{"formula": "BaSrTi2O6", "sg": "I4mm", "xc": "PET-OMat-S (machine-learned potential)", "average volume per atom [A^3/atom]": 12.9}
{"formula": "ZrO₂", "sg": "Pbcn, No. 60", "xc": "GGA-PBE", "average volume per atom [A^3/atom]": 12.6, "experiment": "ZrO2 (P21/c): volume = 11.88 Å³/atom (diffraction)"}
{"formula": "ordered PtGe₀.₂₅Si₀.₇₅", "sg": "Pm, No. 6", "xc": "DFT-LDA", "average volume per atom [A^3/atom]": 15.1}
{"formula": "AgCuSe", "sg": "Cmcm, No. 63", "xc": "GGA-PBEsol", "average volume per atom [A^3/atom]": 19.2, "experiment": "AgCuSe (Pmmn): volume = 17.57 Å³/atom (diffraction)"}
{"formula": "TaMo", "sg": "R3̄m, No. 166", "xc": "PET-OMAD-S (machine-learned potential)", "average volume per atom [A^3/atom]": 16.3}
{"formula": "TiMoS₂Se₂", "sg": "P3m1, No. 156", "xc": "PBE+D3(BJ)", "average volume per atom [A^3/atom]": 19.0}
{"formula": "ordered Cd₀.₅Hg₀.₅Te", "sg": "R3m, No. 160", "xc": "r²SCAN", "average volume per atom [A^3/atom]": 35.4}
{"formula": "ordered Ge₀.₈₇₅Sn₀.₁₂₅", "sg": "P3m1, No. 156", "xc": "GGA-PBEsol", "average volume per atom [A^3/atom]": 24.3}
{"formula": "MnCoNiGe", "sg": "F4̄3m, No. 216", "xc": "PET-OMat-S (machine-learned potential)", "average volume per atom [A^3/atom]": 12.0}
{"formula": "ordered W₀.₆Mo₀.₄", "sg": "Fmmm, No. 69", "xc": "GGA-PBE", "average volume per atom [A^3/atom]": 16.0}
{"formula": "ordered BaZr₀.₅Ti₀.₅O₃", "sg": "Fm3̄m, No. 225", "case": "at 15 GPa", "xc": "DFT-LDA", "average volume per atom [A^3/atom]": 12.4}
{"formula": "PbGeCSi", "sg": "Pm, No. 6", "case": "+1.5% biaxial strain in the (001) plane", "xc": "GGA-PBEsol", "average volume per atom [A^3/atom]": 21.8}
{"formula": "Pt₃SSe₅", "sg": "P3m1, No. 156", "xc": "optB88-vdW", "average volume per atom [A^3/atom]": 21.7}
{"formula": "TaVS₂Se₂", "sg": "P3m1, No. 156", "case": "at 1.5 GPa", "xc": "PBE+D3(BJ)", "average volume per atom [A^3/atom]": 18.5}
{"formula": "simple cubic Sn", "xc": "GGA-PBE", "average volume per atom [A^3/atom]": 29.4, "experiment": "Sn (I41/amd): volume = 27.05 Å³/atom (diffraction)"}
{"formula": "ordered Si₀.₅Sn₀.₅", "sg": "Fmmm, No. 69", "xc": "GFN1-xTB (tight binding)", "remark": "doubtful: it relaxed to a cell whose proportions differ from the given one's by over 8%", "average volume per atom [A^3/atom]": 27.8}
{"formula": "Hf₂CN", "sg": "R3̄m, No. 166", "case": "-2% biaxial strain in the (0001) plane", "xc": "GGA-PBEsol", "average volume per atom [A^3/atom]": 11.5}
{"formula": "In₂Ga₂N₃Sb", "sg": "Pm, No. 6", "xc": "GGA-PBEsol", "average volume per atom [A^3/atom]": 16.4}
{"formula": "Y3FeB7", "sg": "Cmcm", "xc": "GGA-PBE", "average volume per atom [A^3/atom]": 11.3, "experiment": "volume = 11.59 Å³/atom (diffraction)"}
{"formula": "La₃FeO₆", "sg": "P3m1, No. 156", "xc": "GGA-PBE", "average volume per atom [A^3/atom]": 15.1}
{"formula": "BaSrHgAs2", "sg": "P3m1", "case": "+3% uniaxial strain along [1-100]", "xc": "PET-MAD-S 1.6 (machine-learned potential)", "average volume per atom [A^3/atom]": 31.1}
{"formula": "cubic CsPbBr3", "sg": "Pm-3m", "xc": "GGA-PBEsol", "average volume per atom [A^3/atom]": 40.6, "experiment": "volume = 40.45 Å³/atom (diffraction)"}
{"formula": "LaTiAl₂O₆", "sg": "P4/mmm, No. 123", "xc": "SevenNet-l3i5 (machine-learned potential)", "average volume per atom [A^3/atom]": 10.2}
{"formula": "BaSrTiSnO₆", "sg": "Pmmm, No. 47", "case": "+2.4% biaxial strain in the (100) plane", "xc": "DFT-LDA", "average volume per atom [A^3/atom]": 13.1}